Simulation summary

TiSn<sub>2</sub>Se<sub>6</sub> (No. 12); HSE06+D3(BJ); theoretical minimum direct band gap: 0.900 eV
beta-gallium sesquiselenide (No. 9); PBEsol+D3; theoretical minimum direct band gap: 1.016 eV [observed: band gap = 1.98 eV (β, 300 K, electrical)]
Al<sub>4</sub>PBiSb<sub>2</sub> (No. 115); r2SCAN0; theoretical minimum direct band gap: 1.906 eV
In<sub>2</sub>AlBN<sub>4</sub> (No. 82), uniaxial [110] strain of +1%; PBEsol+D3(BJ); theoretical minimum direct band gap: 1.641 eV
AgGaGeSe<sub>4</sub> (No. 82), using the AgGaSiSe<sub>4</sub> cell parameters; r2SCAN+D3(BJ); theoretical minimum direct band gap: 1.763 eV [observed: unstrained Ag0.5Ga0.5Ge0.5Se2 (alloy, I-42d): band gap = 1.85 eV (optical absorption)]
MgCd<sub>2</sub>S<sub>3</sub> (No. 164); HSE06; theoretical minimum direct band gap: 2.522 eV
calcium difluoride (No. 225); HSE06; theoretical minimum direct band gap: 9.719 eV [observed: smallest direct gap = 12.1 eV (far-UV reflectance)]
BeCdGe<sub>2</sub>As<sub>4</sub> (No. 82), uniaxial [001] strain of +2%; GLLB-SC; theoretical minimum direct band gap: 0.624 eV
Sr<sub>2</sub>AuP (No. 160); PBEsol; theoretical minimum direct band gap: 0.451 eV
AgInGa<sub>4</sub>S<sub>4</sub>Se<sub>4</sub> (No. 111), applied [110]–[001] shear of +1.5%; PBEsol; theoretical minimum direct band gap: 0.627 eV
AgCuGa<sub>2</sub>Se<sub>4</sub> (No. 121), using the AgCuAl<sub>2</sub>Se<sub>4</sub> cell parameters; HSE06; theoretical minimum direct band gap: 0.903 eV
Cd3ZnSe4 (P3m1), on the lattice of Cd3ZnS4; HISS; theoretical minimum direct band gap: 2.390 eV